Simulation summary

DFT-PBE predicts that NaPdSi2 [Cmcm, no. 63] has a cell volume per atom of 18.5 A^3/atom.

DFT-PBEsol predicts that a freestanding sheet of TiSeTe (on the lattice of MoSeTe) (remark: doubtful) has a workfunction of 4.77 eV.

PBE+D3(BJ) gives Bi2Sb2S3Te3 [Cm] (-1% biaxial strain in the (010) plane) a CBM effective mass of 0.17 m_0.

GFN1-xTB (tight binding) gives InB3P4 [P-43m] (+2.4% uniaxial strain along [111]) a cell volume per atom of 15.7 A^3/atom.

PET-OMat-S (machine-learned potential) gives W2AgPt [Pmm2, no. 25] a lowest optical phonon frequency at Γ (imaginary shown as negative) of 47.59 cm⁻¹.

GW (G0W0@PBE) predicts that wurtzite aluminium antimonide has a theoretical minimum direct band gap of 1.520 eV. Measurements on AlSb (zincblende, F-43m) find a smallest direct gap of 2.3 eV (295 K, critical point E0, electroreflectance).

DFT-PBEsol predicts that YFe3 [R-3m, no. 166] (-2% biaxial strain in the (0001) plane) has a magnetic moment of 1.12 μ_B/atom. In the lab, YFe3 (R-3m) shows a net moment of 1.33 μB/atom (at 2 K, by SQUID magnetometry, on a polycrystal).

DFT-PBEsol gives MgBeZn2S4 [R3m] (+2.4% uniaxial strain along [1-100], other dimensions held) a CBM effective mass of 0.21 m_0.